Calculated properties

CaCl2-type CaBr2 (space group Pnnm), +1% uniaxial strain along [010] | DFT (PBEsol) | εs: 7.5
α-cristobalite-like carbon dioxide (space group P4₁2₁2, no. 92) | DFT (PBEsol) | εs: 7.1; vs measured: CO2 (Pa-3): static permittivity = 2.12 (polycrystal, 96% dense, time-domain reflectometry)
2H-copper(I) aluminate | DFT (PBEsol) | εs: 9.5; vs measured: CuAlO2 (R-3m): static permittivity = 5.5 (single crystal, along c, polarized infrared reflectance)
wurtzite gallium(III) phosphide | DFT (r2SCAN) | εs: 11.1; vs measured: GaP (cubic, F-43m): static permittivity = 11.1
tetragonal InGa₂P₃ (space group I4̄m2, no. 119), -3.6% uniaxial strain along [100] | DFT (r2SCAN) | εs: 11.8
half-Heusler HfPtGe | DFT (PBE) (remark: doubtful) | εs: 21.1
tetragonal LuBi₂O₄Cl (space group P4/mmm, no. 123), -1% biaxial strain in the (001) plane | DFT (PBE) | εs: 24.4
trigonal TiSiC₂ (space group P3m1, no. 156), +1.2% biaxial strain in the (0001) plane | DFT (PBE) | εs: 19.3
w-boron nitride (space group P6₃mc, no. 186), -1% uniaxial strain along [1-100] | DFT (LDA) | εs: 6.6; vs measured: unstrained BN (phase not stated): static permittivity = 4.2 (ceramic, 298 K)
tetragonal NaSbO₂ (sodium antimonite) (space group P4mm, no. 99) | DFT (PBEsol) (remark: doubtful) | εs: 18.4
cubic CaCl₂ (calcium chloride) (space group Fm3̄m, no. 225), +3.38% shear strain between [110] and [001] | PW91 | εs: 11.0; vs measured: unstrained CaCl2 (deformed rutile, Pnnm): static permittivity = 10.5
orthorhombic ordered Sn₀.₅Si₀.₅O₂ (space group Cmmm, no. 65), +2% biaxial strain in the (001) plane | DFT (PBEsol) | εs: 13.5
trigonal ScGaS₃ (space group P3m1, no. 156), at 0.5 GPa | PBE+D3(BJ) | εs: 12.2
cubic SnHfO₄ (space group F4̄3m, no. 216) | r²SCAN+D3(BJ)-ATM | εs: 3.8
zinc blende indium(III) phosphide (space group F4̄3m, no. 216) | DFT (PBEsol) (remark: doubtful) | εs: 15.1; vs measured: static permittivity = 12.4 (cubic)
rhombohedral Sc₂H₃Br₃ (space group R32, no. 155) | PBE+D3(BJ) | εs: 11.3
Ba2PbO4 (space group Pbam), on the lattice of Sr2PbO4 | DFT (PBEsol) | εs: 12.8
rhombohedral YAlO₃ (yttrium orthoaluminate) (space group R3̄c, no. 167) | DFT (PBEsol) | εs: 56.5; vs measured: YAlO3 (Pnma): static permittivity = 16 (300 K, at 10 GHz)
orthorhombic ordered Mg₀.₂₅Zn₀.₇₅O (space group Amm2, no. 38) | DFT (PBE) (remark: doubtful) | εs: 8.6
willemite-II silicon nitride (space group I4̄3d, no. 220), +2% biaxial strain in the (001) plane | DFT (PBE) | εs: 9.5; vs measured: unstrained Si3N4 (phase not stated): static permittivity = 7 (298 K)
monoclinic Sc₂InAlN₄ (space group P2/m, no. 10), -1.5% biaxial strain in the (001) plane, other dimensions held | DFT (LDA) | εs: 40.2
rhombohedral ordered Sc₀.₅In₀.₅N (space group R3̄m, no. 166), at 8 GPa | DFT (PBEsol) | εs: 35.5
wurtzite cadmium(II) sulfide (space group P6₃mc, no. 186), +0.8% biaxial strain in the (0001) plane | DFT (PBE) (remark: doubtful) | εs: 10.2; vs measured: unstrained CdS (P63mc): static permittivity = 8.9 (300 K)
Al2PAs (space group P-4m2), -1% uniaxial strain along [110] | DFT (PBEsol) (remark: doubtful) | εs: 11.0